DFT results

Within r2SCAN+rVV10, rhombohedral GST-124 (GeSb<sub>2</sub>Te<sub>4</sub>) (R3m, No. 160) (biaxially strained by -2% in the (0001) plane) (remark: doubtful: the gap is so narrow that the bands may be crossed or inverted) is found to have a theoretical band gap E<sub>g</sub> of 0.14 eV. Within LDA+U, orthorhombic La-Pr-Pt compound LaPrPt<sub>10</sub> (Immm, No. 71) is found to have a near-Fermi-level density of states (DOS, window half-width ≈ 0.4 eV) of 0.674 states/eV per atom, a spin polarization P close to the Fermi level of 0.65 % and a max. atomic spin moment m<sub>s</sub> of 1.983 μ_B. trigonal Ba-La-Pt-Bi compound BaLaPt<sub>2</sub>Bi<sub>2</sub> (P-3m1, No. 164) was studied in SevenNet-0 (machine-learned potential), where its mean atomic volume equals 29.6 Å³/atom. Within PET-OMat-S (machine-learned potential), monoclinic Mg<sub>2</sub>CdHgZn<sub>2</sub>Te<sub>6</sub> (P2, No. 3) ((001)-plane biaxial strain: +2.4%, cell clamped out of plane) is found to have an energy difference ΔE with respect to the unstrained lattice of 10.16 meV per atom and an average in-plane normal stress (+ tensile, − compressive) of 2.142 GPa. 3R-tantalum disulphide (R3m, No. 160) (biaxially strained by -1% in the (0001) plane) was studied in rVV10 (remark: without LO-TO splitting), where its ω<sub>max</sub>(Γ) equals 386 cm⁻¹. Measurements on unstrained TaS2 (2H, P63/mmc) find a highest zone-centre phonon of 404 cm⁻¹ (single crystal, 300 K, Raman spectroscopy). stannite-type Cu<sub>2</sub>ZnSiTe<sub>4</sub> (+1.5% strain applied along the [110] axis) was studied in B3LYP, where its theoretical E<sub>g</sub>^dir equals 1.184 eV, its energy difference ΔE with respect to the unstrained lattice equals 1.315 meV per atom and its tension-positive uniaxial stress equals 0.974 GPa. When unstrained Cu2ZnSiTe4 (stannite, I-42m) is measured, the band gap is 1.47 eV (300 K, direct). Within PBEsol, K4ZnSb2 (R-3m) (+2% biaxial strain in the (10-10) plane, other dimensions held) (remark: doubtful) is found to have a direction-averaged optical dielectric constant of 5.318 and an isotropically averaged refractive index n(λ → ∞) of 2.306. orthorhombic rubidium thallium potassium hydride Rb<sub>2</sub>TlKH<sub>4</sub> (Cmmm, No. 65) was studied in r²SCAN, where its hole eff. mass (directional harmonic avg.) equals 1.072 mₑ. Within PBEsol, tetragonal Ba-Ag-Al compound BaAgAl<sub>3</sub> (I4mm, No. 107) (remark: without LO-TO splitting) is found to have an ω<sub>max</sub>(Γ) of 286 cm⁻¹. Within HSE06, tetragonal Y-Pt-Cu compound Y<sub>2</sub>PtCu (P4/mmm, No. 123) is found to have a near-Fermi-level density of states (DOS, window half-width ≈ 0.2 eV) of 0.558 states/eV per atom, a ⟨v<sub>F</sub>⟩ of 6.610 10⁵ m/s, a G<sub>Hill</sub> of 38.56 GPa, a VRH-averaged elastic modulus E of 101.5 GPa, a C<sub>11</sub> of 141.4 GPa and a C<sub>12</sub> of 67.80 GPa. rhombohedral strontium aluminum titanium oxide SrAl<sub>2</sub>TiO<sub>6</sub> (R-3, No. 148) (keeping the BaAl<sub>2</sub>TiO<sub>6</sub> lattice) was studied in HSE06+BSE, where its E<sub>b</sub>^exc of the direct-exciton ground state equals 1.538 eV, its lowest bright exciton energy equals 3.717 eV and its index of refraction at 589 nm (excitons included) equals 1.943. rhombohedral TlFeB<sub>2</sub>O<sub>6</sub> (R-3, No. 148) was studied in r²SCAN (remark: not the ground state), where its hole eff. mass (directional harmonic avg.) equals 1.624 mₑ and its max. atomic spin moment m<sub>s</sub> equals 4.117 μ_B.